Computed values

| Formula | Symmetry | Case | Method | Remark | Result | experiment |
|---|---|---|---|---|---|---|
| PrSm2NiO6 | Cmc21 | - | PBE+U | - | volume 14.8 Å³/atom | - |
| Rh₂LaAs₂ | P4/nmm | +1.5% (001) biaxial strain, out-of-plane dimension fixed | PET-OMAD-S (machine-learned potential) | - | energy relative to the unstrained cell 7.323 meV/atom; mean in-plane stress, positive in tension 3.945 GPa | - |
| InAlGa₂As₃Sb | Pmm2 | -4.5% (010) biaxial strain | PBEsol | - | lattice constant a 3.956 Å; lattice constant b 8.672 Å; lattice constant c 5.614 Å; density 5.413 g/cm³; mean distance to the nearest neighbour 2.471 Å; shortest distance from Al to its first shell of neighbours 2.418 Å | - |
| SrPt2As2 | P4/nmm | -2.4% biaxial strain in the (100) plane, other dimensions held | WC | - | density of states within about 0.2 eV of the Fermi level 0.540 states/eV per atom | - |
| Ru₂Gd₂O₇ | I4₁/amd | - | PBE+U | - | lattice constant a 7.283 Å; lattice constant c 10.32 Å | - |
| GaGe₂SbSe₅ | P3m1 | - | rev-vdW-DF2 | - | volume 23.5 Å³/atom | - |
| GeSi₁₁ | C222 | - | PET-OMat-S (machine-learned potential) | without LO-TO splitting | top optical phonon 316 cm-1 | - |
| MgCd2PbO4 | Amm2 | - | MACE-MPA-0 (machine-learned potential) | without LO-TO splitting | top optical phonon 471 cm-1 | - |
| Mo2O3S3 | C2/m | at 2.5 GPa | PBEsol | - | density of states within about 0.2 eV of the Fermi level 0.331 states/eV per atom | - |
| RuZrSr₂O₆ | C2/m | +2% axial strain in the [100] direction | MACE-MPA-0 (machine-learned potential) | - | volume 13.6 Å³/atom | - |
| ZrMn4Al8 | I4/mmm | at 8 GPa | PBEsol | - | density of states within about 0.4 eV of the Fermi level 0.606 states/eV per atom | - |
| NaVO2 | R-3m | +3% biaxial strain in the (001) plane | HSE06 | not the ground state | largest spin moment on one atom 1.855 μB | unstrained NaVO2 (C2/m): ordered moment = 0.98 μB (powder, for V) |